* SnCdZnO₃ [P3m1]: DFT-PBEsol average volume per atom 15.1 Å³/atom
* Mg3Cd3Zn2S8 [C2/m], at 6 GPa: DFT-PBE calculated E_gap 0.80 eV
* Rb₃Bi₂ [C2/c]: r2SCAN+rVV10 average DOS within approximately ±0.2 eV of the Fermi level 0.934 states/eV per atom
* GaBNP [P3m1]: PET-OMat-S (machine-learned potential) formation energy -0.42 eV per atom
* Mo4SSe7 [Pm], +2.4% uniaxial strain along [100], other dimensions held: rev-vdW-DF2 calculated E_gap 0.76 eV
* HfZrTiN₃ [P-3m1], P-3m1 atomic arrangement with 0% mixed pairs: DFT (r2SCAN) (remark: doubtful: it includes the strain energy of another functional's geometry) relative energy E_rel (reference: P3m1 ordering) 2.974 meV/atom
* Bi₃SbTe₆, sheet, uniaxially strained by -1.2% along a shortest lattice vector: revPBE+D3(BJ) conduction band minimum below the vacuum level 4.11 eV
* Ba2ZrTiO6 [Fm-3m], +1.6% biaxial strain in the (110) plane: DFT-PBEsol calculated E_gap 2.21 eV [measured: unstrained Ba2ZrTiO6 (alloy, Pm-3m): band gap 3.3 eV (diffuse reflectance)]
* fluorite CdF₂: PBE+D3(BJ) calculated E_gap 2.93 eV [measured: band gap 8.0 eV (approximate)]
* ScCuS₂ [P3m1]: DFT (LDA) calculated E_gap 0.80 eV [measured: band gap 1.8 eV (optical absorption)]
* B₂AlSb₃ [C222₁]: DFT-PBEsol average volume per atom 21.2 Å³/atom
* AlBNAs [P-6m2]: r2SCAN+D3(BJ)-ATM (remark: doubtful: it relaxed to a cell whose proportions differ from the given one's by over 8%) hole conductivity effective mass (directional harmonic mean) 0.163 m_e
* ordered MoS₁.₅Se₀.₅, sheet, uniaxially strained by +0.75% along a shortest lattice vector: DFT (r2SCAN) (remark: doubtful) valence band maximum below the vacuum level 5.72 eV
* wurtzite InSb, under uniaxial strain of +1.6% in the [1-100] direction: DFT-PBE c 7.651 Å, density 5.404 g cm⁻³, avg. NN distance rNN 2.864 Å, distance from antimony to the closest atom in its first coordination shell 2.864 Å, longest Sb–X distance (X = first-shell neighbor) 2.877 Å, average transverse strain -0.416 % [measured: InSb (P63mc): a = 4.571, c = 7.522 Å (nanostructure, X-ray diffraction); unstrained InSb (F-43m): density 5.789 g/cm³ (single crystal, 293 K)]
* VCo3GeSi3 [R3]: DFT-PBE average volume per atom 12.1 Å³/atom
* Li₃In [Fm-3m], under uniaxial strain of +1.5% in the [110] direction: SevenNet-0 (machine-learned potential) ΔE vs. the undeformed cell 0.140 meV/atom, applied uniaxial stress (σ > 0 for tension) 0.207 GPa